[rev-vdW-DF2] matlockite-type strontium fluorobromide: volume = 21.6 Å³ per atom
[r²SCAN+rVV10] TlAl2AsO6 [P-3]: bulk modulus = 55 GPa
[HSE06 hybrid DFT] PbSO3 [R3m]: calculated least direct gap = 3.89 eV
[r2SCAN meta-GGA] SnTi₆BAs [P6̄], spin-unpolarized: bulk modulus = 143 GPa
[r2SCAN meta-GGA] cobalt chromium telluride (Co₂CrTe₄) [C2/m]: density = 7.43 g/cm³, energy above competing phases = 53 meV/atom, cohesive energy = 3.35 eV/atom, states at Fermi level = 0.36 per eV per atom
[HSE06 under pressure (with r²SCAN+rVV10's cells and pressures)] rubidium lithium rhodium bromide (Rb₂LiRhBr₆) [Fm3̄m]: HSE06 gap's slope with the logarithm of the volume = 0.48 eV, least direct HSE06 gap's slope with the logarithm of the volume = 0.40 eV
[r²SCAN+U] zinc nickel oxide (ZnNi₄O₅) [R3m]: formation energy = -1.26 eV per atom
[HSE06 hybrid DFT] copper gold selenide (CuAuSe₄) [P2₁/m]: calculated band gap = 0.48 eV; vs measured: optical gap 0.52 eV (roughly, at room temperature, by diffuse reflectance)
[DFT (PBE)] Sr3MoO6 [P21/c], no spin: volume = 15.0 Å³ per atom
[r2SCAN meta-GGA] ruthenium rhodium silicide (RuRhSi) [Pnma]: formation energy = -0.55 eV per atom
[HSE06 hybrid DFT] HgZnGeSe4 [I-4]: calculated band gap = 1.59 eV
[r²SCAN+U] NaFeO₂ (sodium ferrite) [Fd3̄m]: formation energy = -1.77 eV per atom; vs measured: Na2Fe2O4 (phase not stated): formation enthalpy -1330.5 kJ/mol (298 K)
[HSE06 hybrid DFT] elpasolite ScNaCs₂F₆ [Fm3̄m]: calculated band gap = 9.44 eV
[r2SCAN meta-GGA] zirconium nickel rhodium boride (Zr₂NiRh₅B₂) [I4/mmm]: shear modulus = 61 GPa, Young's modulus = 169 GPa
[DFT (PBE)] half-Heusler lithium zinc arsenide: volume = 17.7 Å³ per atom
[the free ion's multiplets] Sm2Bi [Pnma]: free f ion's effective moment at 300 K = 1.6 μB